Calculated properties

ordered Sc0.5In0.5N (P4/mmm, No. 123) by LDA → calculated smallest direct gap 0.869 eV
VSnS3Se (P3m1, No. 156), +1.2% shear, axes [11-20] and [1-100] by PBE+D3(BJ) → mean distance to the nearest neighbour 2.483 Å, shortest distance from Se to its first shell of neighbours 2.540 Å, longest distance from Se to its first shell of neighbours 2.557 Å
vanadium monoboride (Fm-3m, No. 225), -1.5% uniaxial strain parallel to [110] by LDA → volume 9.3 Å³ per atom [experimental value: unstrained VB (Cmcm): volume 9.43 Å³/atom (diffraction)]
RbVO2 (P4/mmm), on the lattice of KVO2 by GGA-PBE → net moment 0.50 μB per atom
bismuth scandium oxide (R3c, No. 161), (0001) biaxial strain, ε = -0.5% by LDA+SOC → calculated band gap 2.67 eV
BaCaCu2O4 (Amm2, No. 38), at the lattice parameters of BaSrCu2O4 by GGA-PBE → density of states within about 0.2 eV of the Fermi level 0.193 states/eV per atom
HfRu (Pm-3m, No. 221), at the lattice parameters of HfCo by GGA-PBE → bulk modulus 282 GPa
ZrTa2 (I4/mmm, No. 139) by PET-MAD-S 1.6 (machine-learned potential) → volume 19.8 Å³ per atom